Computed values

Within DFT-PBEsol, tetragonal Ag2 S4 Sn1 Zn1 (space group #121) (-0.75% biaxial strain in the (110) plane) is found to have a lattice constant a of 5.474 Å, a lattice constant c of 11.79 Å, a density of 4.963 g/cm³, a mean distance to the nearest neighbour of 2.384 Å, a shortest distance from Zn to its first shell of neighbours of 2.332 Å and a longest distance from Zn to its first shell of neighbours of 2.342 Å. Experiment gives unstrained Ag2 S4 Sn1 Zn1 (pirquitasite, I-4) a density of 4.822 g/cm³ (X-ray density, natural mineral). Experiment gives unstrained Ag2 S4 Sn1 Zn1 (pirquitasite, stannite type, I-42m) a = 5.786, c = 10.829 Å. Within DFT-PBEsol, orthorhombic Al3 Nb1 Rh1 Ru4 Ti1 (space group #38) is found to have a theoretical band gap of 0.00 eV. tetragonal Ru$_2$Si$_3$ (space group #116) (-4.5% uniaxial strain along [001]) was studied in PET-MAD-S 1.6+D3(BJ) (machine-learned potential), where its energy relative to the unstrained cell equals 22.11 meV/atom and its uniaxial stress, positive in tension equals -11.81 GPa. Within DFT-PBEsol, monoclinic Pb1 Se8 Ta2 Ti1 (space group #8) (+2.4% biaxial strain in the (001) plane, other dimensions held) is found to have an energy relative to the unstrained cell of 10.77 meV/atom and a mean in-plane stress, positive in tension of 2.721 GPa. Within r2SCAN+D3(BJ)+SOC, double perovskite Cs$_2$AgInBr$_6$ (space group #225) is found to have a volume of 33.2 Å³/atom. Within DFT (LDA), monoclinic In1 Te1 (space group #12) is found to have a bulk modulus of 39 GPa. In the lab, In1 Te1 (I4/mcm) shows a bulk modulus of 28.7 GPa (high-pressure diffraction). trigonal Au1 B2 C2 In1 (space group #164) was studied in rVV10, where its density equals 7.745 g/cm³, its mean distance to the nearest neighbour equals 2.010 Å, its lattice constant a equals 2.799 Å, its lattice constant c equals 11.30 Å and its mean distance from the Au site to its 6 nearest neighbours equals 2.799 Å. hexagonal Al2 S1 Se1 (space group #187) was studied in DFT (LDA) (remark: doubtful: it includes the strain energy of another functional's geometry), where its formation energy equals -0.81 eV/atom. tetragonal Bi1 K1 O6 Zr2 (space group #123) was studied in SevenNet-l3i5 (machine-learned potential), where its volume equals 14.6 Å³/atom. Within PET-OMat-S+D3(BJ) (machine-learned potential), monoclinic O4 W1 Zn1 (space group #13) (-1% biaxial strain in the (100) plane) is found to have a volume of 11.2 Å³/atom. Measurements on unstrained O4 W1 Zn1 (P2/c) find a volume of 11.03 Å³/atom (diffraction). Ti2VCN2 (space group C2) (Imm2 order) was studied in DFT-PBEsol, where its density of states within about 0.4 eV of the Fermi level equals 0.458 states/eV per atom and its energy relative to the Immm order equals -1.948 meV/atom. hexagonal Co5 Cu1 (space group #189) (+1.2% uniaxial strain along [1-100]) was studied in DFT-PBEsol, where its net magnetic moment equals 1.37 μB/atom. Within BLYP, monoclinic Co2 Ni1 Pd1 Pt2 (space group #12) (+1% biaxial strain in the (001) plane, other dimensions held) is found to have a density of states within about 0.2 eV of the Fermi level of 1.133 states/eV per atom, a spin polarisation near the Fermi level of -64.11 % and a largest spin moment on one atom of 1.920 μB. tetragonal Ba3 Te7 Zr2 (space group #139) was studied in DFT-PBEsol, where its density equals 5.712 g/cm³, its mean distance to the nearest neighbour equals 2.988 Å, its lattice constant a equals 5.554 Å, its lattice constant c equals 28.04 Å and its mean distance from the Te site to its first shell of neighbours equals 2.816 Å. Within LAK, Co2Ir2NiCu3 (space group P1) (+1.6% biaxial strain in the (001) plane) is found to have a net magnetic moment of 0.77 μB/atom. Within DFT (LDA), trigonal Hf1 S1 Se3 Sn1 (space group #156) (+2% biaxial strain in the (0001) plane) is found to have a mean electron effective mass of 0.41 m_e. monoclinic O4 Si1 Ti1 (space group #3) (-1.5% biaxial strain in the (001) plane, other dimensions held) was studied in DFT-PBEsol, where its mean distance to the nearest neighbour equals 1.676 Å, its shortest distance from O to its first shell of neighbours equals 1.626 Å and its longest distance from O to its first shell of neighbours equals 1.812 Å. trigonal Mo1 N2 Zr1 (space group #164) was studied in DFT-PBEsol (remark: doubtful: it includes the strain energy of another functional's geometry), where its formation energy equals -1.04 eV/atom. Within DFT-r2SCAN, rhombohedral Ag3 Li3 Sn2 (space group #160) (+1% uniaxial strain along [1-100]) is found to have a volume of 17.8 Å³/atom. Within DFT-PBE, In2GaAlO6 (space group P-6m2) (+1% biaxial strain in the (0001) plane) is found to have an energy relative to the unstrained cell of 1.881 meV/atom and a mean in-plane stress, positive in tension of 2.774 GPa. monoclinic Hf1 N1 Zr1 (space group #6) was studied in DFT-PBEsol, where its volume equals 15.4 Å³/atom. monoclinic La2 Lu1 O6 Y1 (space group #6) (-3% uniaxial strain along [001], other dimensions held) was studied in PBE0@PBE, where its theoretical band gap equals 6.65 eV. Within DFT-PBE, trigonal C1 N2 Nb2 V1 (space group #164) is found to have a density of 7.414 g/cm³, a mean distance to the nearest neighbour of 2.152 Å, a lattice constant a of 3.085 Å, a lattice constant c of 7.519 Å and a mean distance from the Nb site to its 6 nearest neighbours of 2.211 Å. Within DFT-PBEsol, Ta5Nb (space group P2/m) (+0.5% biaxial strain in the (001) plane) is found to have a volume of 17.7 Å³/atom.